At the PET-OMat-S+D3(BJ) (machine-learned potential) level, Y<sub>2</sub>Sc<sub>2</sub>AlGaN<sub>6</sub> (space group C2) shows a volume of 11.7 Å³ per atom.
According to DFT (r2SCAN), the (110) surface of SnGeTe2 (space group P4/mmm) (6.1 Å film) has an electron affinity of 3.57 eV.
At the PBE+D3(BJ) level, N<sub>S</sub> (site 2 of 2) in TaS<sub>2</sub> (space group R-3m) (1-in-16 replacement) shows a density of states within about 0.4 eV of the Fermi level of 0.395 states/eV per atom.
According to DFT-PBEsol, chalcopyrite MgSiP<sub>2</sub> (space group I-42d) has a lattice constant a of 5.735 Å, a lattice constant c of 10.08 Å, a density of 2.292 g/cm³, a mean distance to the nearest neighbour of 2.322 Å and a shortest distance between two atoms of 2.249 Å. In experiments on MgSiP2 (I-42d), a = 5.72, c = 10.12 Å (chalcopyrite, 298 K) and the density is 2.29 g/cm³ (chalcopyrite, from lattice constants).
At the DFT (LDA) level, F substituting for O (site 1 of 4) in MgZn3O4 (space group P3m1) (1 in 16) shows a calculated widest gap near the Fermi level of 0.776 eV and a calculated gap between filled and empty levels of 0.000 eV. Experiment gives Mg0.25Zn0.75O (alloy, wurtzite, P63mc) a band gap of 3.8 eV (film, 300 K, optical absorption).
At the DFT (LDA) level, the AgCu<sub>3</sub>O<sub>2</sub>(0001) surface (space group R-3m) (9.4 Å thick layer) shows an electron affinity of 5.04 eV.
According to HSE06@PBE, the m-ZrO<sub>2</sub>(001) surface (7.8 Å thick layer) has an ionization energy of 8.37 eV.
At the DFT-PBEsol level, the cuprite Cu<sub>2</sub>O(111) surface (9.8 Å thick layer) shows an electron affinity of 4.29 eV. In experiments on Cu2O (Pn-3m), the electron affinity is 3.1 eV (approximate value).